DFT results

LuSnSbTe4 (R3m, no. 160) was studied in HSE, where its electron effective mass equals 0.22 m_0. Within PBEsol+D3, In2TeSe (R3m) is found to have an average volume per atom of 31.6 Å³/atom. CaHgI2 (R-3m, no. 166) ((11-20) biaxial strain, ε = +1.5%) was studied in GGA-PBEsol, where its strain energy E_s equals 0.926 meV per atom and its mean in-plane normal stress in the tension-positive convention equals 0.239 GPa. Within r²SCAN, PtPd (P63/mmc) is found to have a basal-plane resistivity due to electron-phonon scattering at room temperature of 14.03 μΩ cm, a c-axis resistivity due to electron-phonon scattering at room temperature of 27.87 μΩ cm, an electron-phonon interaction constant lambda of 0.550 and an electronic mean free path at room temperature of 3.894 nm. Within LDA, AuAgCu (Imm2, no. 44) is found to have a DOS within ~0.2 eV of E_F of 0.261 states/eV per atom and a mean carrier speed at the Fermi energy of 11.11 10⁵ m/s. Within r²SCAN, CdS (R3m) (+1.5% biaxial strain in the (0001) plane) (remark: without LO-TO splitting) is found to have an ω_max(Γ) of 290 1/cm. Measurements on CdS (F-43m) find a highest zone-centre phonon of 246 cm⁻¹ (film, 4.1 nm, 100 K, in situ resonant Raman). AlCl3 (R-3) (at 3 GPa) was studied in rVV10, where its lowest zone-center optical phonon frequency (negative if imaginary) equals 127.1 1/cm. Within LDA+SOC, SrPbFeNbO6 (F-43m, no. 216) (remark: not the ground state) is found to have a DOS within ~0.2 eV of E_F of 0.368 states/eV per atom, a maximum spin magnetic moment on a single atom of 3.402 μ_B and a maximum absolute local orbital moment of 0.044 μ_B. Within PET-OMAD-S (machine-learned potential), CsRbMg2Sb2 (P4mm, no. 99) is found to have an elastic stiffness c44 of 8.25 GPa, a VRH Poisson's ratio of 0.251, a polycrystalline longitudinal sound velocity of 2.920 km s⁻¹, a speed of sound (shear waves, polycrystal) of 1.684 km s⁻¹ and a Debye temperature from elastic wave velocities of 171.4 K. CaIrAl4Si2 (P4/mmm, no. 123) was studied in HSE, where its lowest zone-center optical phonon frequency (negative if imaginary) equals 94.61 1/cm. Within SOGGA, Sc3TiAu4 (P4/mmm, no. 123) (constrained to the Sc3TiIr4 lattice) is found to have a calculated bandgap energy of 0.00 eV. Cu2HfSe3 (C2/m, no. 12) was studied in MS-PBEl, where its calculated lowest direct band-gap energy E_dir equals 0.703 eV.